First-principles data

r2SCAN gives TiP-type ZrAs in P63/mmc, hexagonal (P = 5 GPa) a resistivity ρ at 300 K of 31.7 μΩ cm. In the lab, ZrAs (P63/mmc) at ambient pressure shows a resistivity of 393 μΩ cm (powder, 300 K, four-lead).
r2SCAN gives Zr8Sn3Ge in P422 a mass per unit volume of 7.213 g/cm^3, a mean distance to the closest neighbouring atom of 2.880 Å, a unit-cell parameter a of 6.874 Å, a lattice constant c of 5.645 Å and an average distance from the Sn site to its 10 nearest neighbors of 2.956 Å.
BEEF-vdW gives ordered Sc3Bi2Se0.5S0.5 in C2/m, monoclinic a volume of 25.0 Å3/atom.
MACE-MPA-0 (machine-learned potential) gives VInO4 in I41/a, tetragonal a volume of 11.5 Å3/atom. Experiment gives VInO4 (Cmcm) a volume of 13.53 Å³/atom (diffraction).